First-principles data

In the lab, SnO2 (cassiterite, P42/mnm) shows a static permittivity of 14 (natural mineral grains).
Q: What does GGA-PBEsol give for anatase-type SnO2 in I41/amd?
A: The static relative permittivity is 9.6.

Q: What does PET-MAD-S 1.6 (machine-learned potential) give for Hg₂AsBr in R3m?
A: The E$_{f}$ is -0.22 eV per atom.

Experimentally, SiO2 (P42/mnm) has an optical gap of 8.75 eV (single crystal, 290 K, optical absorption threshold).
Task: estimate the PBEsol+D3(BJ) result for α-cristobalite SiO$_{2}$ in No. 92.
Answer: calculated min. direct gap 5.412 eV

When HfO2 (P21/c) is measured, the smallest direct gap is 5.61 eV (monoclinic, powder, 300 K, diffuse reflectance).
Task: estimate the GW (G0W0@PBE) result for monoclinic HfO$_{2}$.
Answer: calculated min. direct gap 5.695 eV

In experiments on unstrained LiF (Fm-3m), the volume is 8.17 Å³/atom (diffraction).
Q: What does PET-OMAD-S (machine-learned potential) give for wurtzite LiF in No. 186 (-1% isotropic strain within the (0001) plane)?
A: The atomic volume is 9.9 Å^3/atom.

Task: estimate the rVV10 result for SnPBr in No. 156 (pressure: 2 GPa).
Answer: atomic volume 26.1 Å^3/atom

Task: estimate the GGA-PBEsol result for ordered AlAs$_{0.5}$Sb$_{0.5}$ in No. 115 (+2% isotropic strain within the (001) plane).
Answer: electron effective mass 0.12 m_0

Q: What does revPBE give for half-Heusler YNiBi (-1.5% isotropic strain within the (001) plane)?
A: The calculated energy gap is 0.25 eV.

Task: estimate the GGA-PBE result for RuTaO$_{4}$ in No. 65 (pressure: 5 GPa).
Answer: atomic volume 11.2 Å^3/atom

Q: What does DFT-LDA give for ordered AlAs$_{0.75}$Sb$_{0.25}$ in No. 160?
A: The calculated energy gap is 0.74 eV.

Task: estimate the HSE06@PBE result for a two-dimensional (2D) nanosheet of Sb$_{2}$SeTe$_{2}$ (isotropic in-plane strain of -1%) (remark: doubtful).
Answer: EA 4.40 eV

Task: estimate the GGA-PBE result for a two-dimensional (2D) nanosheet of GeIn$_{2}$S$_{2}$Te$_{2}$.
Answer: D(E) averaged from about 0.2 eV below to about 0.2 eV above E$_{F}$ 0.209 states/eV per atom

Task: estimate the GGA-PBE result for ordered TiSi$_{0.5}$Ge$_{0.5}$ in No. 10 (uniaxial strain ∥ [100]: -3.6%, transverse dimensions constant) (remark: without LO-TO splitting).
Answer: ω$_{max}$(Γ) 355 cm^-1

Q: What does GGA-PBE give for PtNiSi$_{2}$ in No. 26 (uniaxial [010] strain of +2%)?
A: The atomic volume is 13.9 Å^3/atom.

Measurements on unstrained Co (P63/mmc) find an ordered moment of 1.71 μB (powder, for Co).
Q: What does GGA-PBEsol give for hcp Co (+2% isotropic strain within the (0001) plane)?
A: The D(E) averaged from about 0.2 eV below to about 0.2 eV above E$_{F}$ is 0.856 states/eV per atom, the spin polarisation in the vicinity of the Fermi level is -62.26 %, the highest spin magnetic moment among all atomic sites is 1.605 Bohr magnetons and the ⟨σ$_{∥}$⟩ (tension positive) is 9.328 GPa.

Task: estimate the RPBE result for Ag3Cu3Sn2 in Pm (+1.5% uniaxial strain along [010]).
Answer: D(E) averaged from about 0.2 eV below to about 0.2 eV above E$_{F}$ 0.285 states/eV per atom, E$_{strain}$ 0.883 meV/atom and σ$_{uniaxial}$ (tensile > 0) 1.192 GPa

Q: What does GGA-PBEsol give for Fe$_{3}$In$_{2}$ in No. 166?
A: The D(E) averaged from about 0.2 eV below to about 0.2 eV above E$_{F}$ is 0.973 states/eV per atom, the spin polarisation in the vicinity of the Fermi level is -51.02 % and the highest spin magnetic moment among all atomic sites is 2.173 Bohr magnetons.

Task: estimate the PET-MAD-S 1.6 (machine-learned potential) result for ordered Sn$_{0.25}$Ge$_{0.25}$Si$_{0.5}$O$_{2}$ in No. 1 (+0.5% isotropic strain within the (001) plane).
Answer: atomic volume 15.4 Å^3/atom

Q: What does PBE+D3(BJ) give for GeSi$_{2}$O$_{6}$ in No. 5?
A: The atomic volume is 12.7 Å^3/atom.

Task: estimate the DFT-LDA result for Zr$_{2}$InC MAX phase (remark: doubtful: it includes the strain energy of another functional's geometry).
Answer: E$_{f}$ -0.78 eV per atom

Task: estimate the DFT-LDA result for ordered PtS$_{0.75}$Se$_{0.75}$Te$_{0.5}$ in No. 6 (uniaxial [100] strain of +4.5%) (remark: doubtful: it includes the strain energy of another functional's geometry).
Answer: E$_{strain}$ 6.826 meV/atom

Q: What does mBJ give for K$_{5}$SnAs$_{3}$ in No. 14 (-0.5% isotropic strain within the (001) plane)?
A: The calculated energy gap is 1.81 eV.

Task: estimate the GGA-PBEsol result for ordered CeCd$_{0.5}$Hg$_{0.5}$O$_{3}$ in No. 155.
Answer: electron effective mass 2.33 m_0

In the lab, unstrained BaZrO3 (cubic perovskite, Pm-3m) shows a smallest direct gap of 4.86 eV (UV-visible transmittance).
Q: What does GW (G0W0@PBEsol) give for cubic BaZrO$_{3}$ (-0.75% isotropic strain within the (001) plane)?
A: The calculated min. direct gap is 4.931 eV.

Task: estimate the r²SCAN result for TaNbCN in Pmm2.
Answer: atomic volume 11.1 Å^3/atom

Task: estimate the r²SCAN result for Ni$_{2}$Cu$_{3}$ in No. 12 (uniaxial [100] strain of -1%).
Answer: E$_{strain}$ 0.900 meV/atom and σ$_{uniaxial}$ (tensile > 0) -2.648 GPa

Q: What does GGA-PBE give for CaMgCo$_{2}$Al$_{8}$ in No. 65 (+2% isotropic strain within the (001) plane)?
A: The cell length a is 8.102 Å, the cell parameter along the b axis is 14.49 Å, the cell parameter along the c axis is 3.713 Å, the density ρ is 3.033 g/cm3, the mean nearest-neighbour distance is 2.542 Å and the minimum first-shell distance around Co is 2.318 Å.

Task: estimate the DFT-LDA result for VO$_{2}$ in No. 26 (remark: not the ground state; doubtful: the cell's symmetry or starting geometry may have kept it from a lower structure).
Answer: D(E) averaged from about 0.4 eV below to about 0.4 eV above E$_{F}$ 0.888 states/eV per atom and highest spin magnetic moment among all atomic sites 0.578 Bohr magnetons

Q: What does rVV10 give for GeSc$_{3}$SbS$_{7}$ in No. 156?
A: The density ρ is 3.444 g/cm3, the mean nearest-neighbour distance is 2.604 Å, the cell length a is 3.809 Å, the cell parameter along the c axis is 21.25 Å and the ⟨d⟩ from the Sc site to its 6 NNs is 2.639 Å.

Q: What does GGA-PBE give for NbTi$_{3}$Si$_{2}$Ge$_{2}$ in No. 47 (remark: doubtful: the k-mesh, or the interpolation on it, may be too coarse)?
A: The D(E) averaged from about 0.2 eV below to about 0.2 eV above E$_{F}$ is 0.600 states/eV per atom.

Q: What does CHGNet 0.3.0 (machine-learned potential) give for ordered MgS$_{0.5}$Se$_{0.5}$ in No. 115?
A: The atomic volume is 25.1 Å^3/atom.

Task: estimate the r²SCAN result for Lu3La3Ga2O10 in Fmm2.
Answer: calculated energy gap 0.95 eV